| crystal | space group | system | experimental value | theory | remark | result |
|---|---|---|---|---|---|---|
| NbSe2 | P63/mmc | sheet, 3L | NbSe2 (P63/mmc): work function = 5.9 eV | LDA | - | work function 5.86 eV |
| WGeSi | I4mm | (110) surface, 11.6 Å film | - | PBE | - | E_surf 1.95 J m-2 |
| PbSn4Se5 | I4/mmm | Cl substituting for Se (next to 4 Pb and 2 Sn), 10% Cl | - | r2SCAN | - | lattice constant c 30.54 Å |
| α-Ga2O3(0001) slab | R-3c | slab thickness = 4.5 Å | Ga2O3 (C2/m): electron affinity = 4 eV (approximate) | PBEsol | - | EA 3.79 eV |
| Ti3Co3Ge2Si | P3 | V_Ge (q = 0) (next to 6 Co and 3 Ti), 27-site supercell, all Δμ = 0 relative to the elemental phases | - | PET-MAD-S 1.6 (machine-learned potential) | - | formation enthalpy 2.47 eV |
| monoclinic CsH2PO4 | P21/m | V_H (q = 0) (1-fold site), 32-atom supercell | - | MS2 | - | total magnetic moment per cell 1 μ_B; maximum atom-resolved spin moment 0.532 μ_B |
| delta′-NbN(10-10) slab | - | slab thickness = 5.2 Å | - | PBE | - | density of states within about 0.2 eV of the Fermi energy 0.773 states/eV per atom |
| Cd3SeTe2 | P3m1 | V_Te (q = 0) (site 1 of 4), 36-site supercell, all Δμ = 0 relative to the elemental phases | - | SevenNet-l3i5 (machine-learned potential) | - | formation enthalpy 2.37 eV |
| ThNi2P2 | P4/nmm | - | - | optB86b-vdW | - | density of states within about 0.2 eV of the Fermi energy 0.456 states/eV per atom |
| Sc6Se3TeS5 | - | sheet | - | PBEsol | - | ΔEf -1.72 eV/atom |
| Zn3InAlO6 | R3m | V_O (q = 0) (site 4 of 6), 33-site supercell, all Δμ = 0 relative to the elemental phases | - | SevenNet-l3i5 (machine-learned potential) | - | formation enthalpy 6.53 eV |
| Sr2TiNbO6 | I4/m | Sc substituting for Sr, 1 in 6 | - | AM05 | - | density of states within about 0.4 eV of the Fermi energy 0.301 states/eV per atom |
| ZnGaAl | R-3m | - | - | PET-OMAD-S (machine-learned potential) | - | ΔEf 0.05 eV/atom |
| TaMoS3Se | P3m1 | - | - | rev-vdW-DF2 | - | lattice parameter along the a axis 3.279 Å; lattice constant c 12.38 Å |
| GaAl5N6 | Cm | Sn substituting for Al (site 2 of 5), 1 in 10 | - | PBE | - | substitution energy 5.36 eV |
| GeSiN2O | Cm | Si_Ge (q = 0), 30-site supercell, all Δμ = 0 relative to the elemental phases | - | PBE | doubtful: it includes the strain energy of another functional's geometry | formation enthalpy -2.83 eV |